{"formula": "tetragonal Ti₂HgN₂", "sg": "P4mm, #99", "xc": "DFT-PBE", "DOS near EF (about ±0.2 eV) [states/eV per atom]": 0.522}
{"formula": "SnSe", "case": "sheet, +2% biaxial strain in its plane", "xc": "PET-OMat-S (machine-learned potential)", "strain energy Es [meV/atom]": 5.271, "mean in-plane stress (σxx + σyy)/2 (negative in compression) [N/m]": 0.827}
{"formula": "bcc Al", "xc": "PW91", "remark": "doubtful: it includes the strain energy of another functional's geometry", "E − E_fcc [meV/atom]": 100.8}
{"formula": "tetragonal CuZn₂ScSe₄", "sg": "I4̄2m, #121", "xc": "PET-OMat-S (machine-learned potential)", "V/N [A^3/atom]": 24.2}
{"formula": "rhombohedral CdZn₄S₅", "sg": "R3m, #160", "xc": "Stillinger-Weber (force field)", "elastic stiffness coefficient c44 [GPa]": 24.87, "Poisson's ratio (Hill)": 0.336, "polycrystalline longitudinal sound velocity [km s⁻¹]": 5.260, "aggregate shear-wave velocity VS [km s⁻¹]": 2.614, "Debye temperature from elastic wave velocities [K]": 318.0}
{"formula": "orthorhombic FeCoB", "sg": "Ima2, #46", "case": "-3% biaxial strain in the (001) plane", "xc": "PET-OMat-S (machine-learned potential)", "V/N [A^3/atom]": 8.5}
{"formula": "rhombohedral LaAlO3", "sg": "R-3c", "case": "+3% biaxial strain in the (11-20) plane", "xc": "TPSS", "harmonic mean of the directional hole effective masses [mₑ]": 1.330}
{"formula": "rocksalt TiN", "xc": "optB88-vdW", "elastic stiffness coefficient c44 [GPa]": 163.8, "Poisson's ratio (Hill)": 0.227, "polycrystalline longitudinal sound velocity [km s⁻¹]": 9.939, "aggregate shear-wave velocity VS [km s⁻¹]": 5.906, "Debye temperature from elastic wave velocities [K]": 916.0, "measured": "C44 170 GPa (cubic), Poisson's ratio 0.22, longitudinal speed of sound 9.4 km/s (Brillouin scattering), transverse speed of sound 5.72 km/s (Brillouin scattering), Debye temperature 636 K (B1, calorimetric, computed per mole of metal atoms, not per mole of all atoms, low-temperature specific heat)"}
{"formula": "trigonal GeSi₂C₂Sn", "sg": "P3m1, #156", "case": "+2.25% biaxial strain in the (0001) plane", "xc": "DFT-PBEsol", "V/N [A^3/atom]": 16.1}
{"formula": "hexagonal Mn₆RuPd", "sg": "P6̄m2, #187", "case": "-0.75% biaxial strain in the (0001) plane", "xc": "DFT-PBEsol", "lattice strain perpendicular to the (0001) planes [%]": 0.452}
{"formula": "orthorhombic RePC", "sg": "Pmm2, #25", "xc": "revTPSS", "DOS near EF (about ±0.2 eV) [states/eV per atom]": 0.330}
{"formula": "tetragonal SrSnTi₂O₆", "sg": "P4/mmm, #123", "case": "at 8 GPa", "xc": "DFT-HSE06", "calculated direct gap Eg,dir [eV]": 2.605}
{"formula": "epsilon-ZrH₂", "sg": "I4/mmm, #139", "xc": "DFT-r2SCAN", "DOS near EF (about ±0.2 eV) [states/eV per atom]": 0.201, "Fermi-surface average of vF [10⁵ m/s]": 4.393}
{"formula": "monoclinic Hf₄AgCu", "sg": "C2/m, #12", "case": "-1% uniaxial strain along [001]", "xc": "DFT-PBEsol", "V/N [A^3/atom]": 18.9}
{"formula": "Hf2ZrTiO8", "sg": "Pmm2", "case": "-2% biaxial strain in the (001) plane", "xc": "DFT-PBE", "harmonic mean of the directional hole effective masses [mₑ]": 3.106, "strain energy Es [meV/atom]": 5.254, "mean in-plane stress (negative in compression) [GPa]": -2.041}
{"formula": "Ti2SiTe6", "sg": "C2/m", "case": "+2% biaxial strain in the (001) plane", "xc": "PBE+D3(BJ)", "DOS near EF (about ±0.2 eV) [states/eV per atom]": 0.464, "mean in-plane stress (negative in compression) [GPa]": 1.720}
{"formula": "C54 TiSi₂", "case": "+0.75% uniaxial strain along [010]", "xc": "SevenNet-0 (machine-learned potential)", "V/N [A^3/atom]": 14.3, "measured": "unstrained TiSi2 (Fddd): volume 14.14 Å³/atom (diffraction)"}
{"formula": "Mn6PbGe", "sg": "P-6m2", "xc": "DFT (LDA)", "remark": "doubtful: it includes the strain energy of another functional's geometry", "formation energy per atom [eV atom⁻¹]": 0.34}
{"formula": "NaLaSn2O6", "sg": "I-42m", "xc": "PBE+D3", "calculated direct gap Eg,dir [eV]": 1.847}
{"formula": "monoclinic Hf₂TiN₃", "sg": "C2/m, #12", "case": "-2% uniaxial strain along [001]", "xc": "WC", "DOS near EF (about ±0.4 eV) [states/eV per atom]": 0.335, "strain energy Es [meV/atom]": 5.430, "tension-positive uniaxial stress [GPa]": -8.230}
{"formula": "HfZrN2", "sg": "Cm", "xc": "SevenNet-l3i5 (machine-learned potential)", "aggregate shear-wave velocity VS [km s⁻¹]": 3.449, "Debye temperature from elastic wave velocities [K]": 500.8}
{"formula": "Sn₃V₂O₈", "case": "atomically thin sheet, +1.2% biaxial strain in its plane", "xc": "PET-OMat-S (machine-learned potential)", "strain energy Es [meV/atom]": 0.747, "mean in-plane stress (σxx + σyy)/2 (negative in compression) [N/m]": 0.354}
{"formula": "orthorhombic VWO₅", "sg": "Amm2, #38", "xc": "DFT-PBEsol", "V/N [A^3/atom]": 12.4}
{"formula": "wurtzite AlN", "sg": "P6₃mc, #186", "xc": "DFT-PBEsol", "elastic stiffness coefficient c33 [GPa]": 356.5, "elastic stiffness coefficient c44 [GPa]": 111.7, "Poisson's ratio (Hill)": 0.253, "estimated Vickers hardness (empirical correlation) [GPa]": 18.09, "polycrystalline longitudinal sound velocity [km s⁻¹]": 10.55, "aggregate shear-wave velocity VS [km s⁻¹]": 6.068, "measured": "C33 389 GPa, C44 118 GPa (hexagonal, single crystal, 298 K), Poisson's ratio 0.24 (ceramic), Knoop hardness 11.8 GPa (ceramic), longitudinal speed of sound 10.92 km/s (single crystal, average of measured single-crystal elastic constants), transverse speed of sound 6360 m/s"}
{"formula": "tetragonal Mn₃PtF₈", "sg": "P4̄2m, #111", "case": "on the lattice of Mn3NiF8", "xc": "DFT-PBEsol", "total magnetic moment per atom [Bohr magnetons per atom]": 0.25}
{"formula": "YCr3FeC", "sg": "P6/mmm", "xc": "DFT-PBE", "total magnetic moment per atom [Bohr magnetons per atom]": 0.39}
{"formula": "PbSb2O6-type CaSb₂O₆", "sg": "P3̄1m, #162", "xc": "DFT-PBE", "V/N [A^3/atom]": 14.4, "measured": "volume 13.27 Å³/atom (294 K, diffraction)"}
{"formula": "diamond-cubic Ge", "sg": "Fd-3m", "case": "at 1.5 GPa", "xc": "GW (G₀W₀@PBE)", "calculated direct gap Eg,dir [eV]": 1.342}
{"formula": "tetragonal Pb₂TiNbO₆", "sg": "P4/mmm, #123", "xc": "SevenNet-l3i5 (machine-learned potential)", "elastic stiffness coefficient c44 [GPa]": 58.22}
{"formula": "orthorhombic KAuS₅", "sg": "Ibam, #72", "xc": "DFT-PBE", "remark": "doubtful: the differences between the cells may be largely numerical noise or rounding", "me* [mₑ]": 0.93}
{"formula": "rhombohedral SiGe", "sg": "R3m, #160", "xc": "DFT-r2SCAN", "calculated bandgap [eV]": 0.67, "measured": "Si0.5Ge0.5 (alloy, amorphous): optical gap 1.45 eV (film, hydrogenated a-Si,Ge:H, about 50 at.% Ge, glow discharge, Tauc plot)"}
{"formula": "trigonal CdZn₅SeTe₅", "sg": "P3m1, #156", "case": "+1.6% biaxial strain in the (11-20) plane", "xc": "Stillinger-Weber (force field)", "V/N [A^3/atom]": 28.7}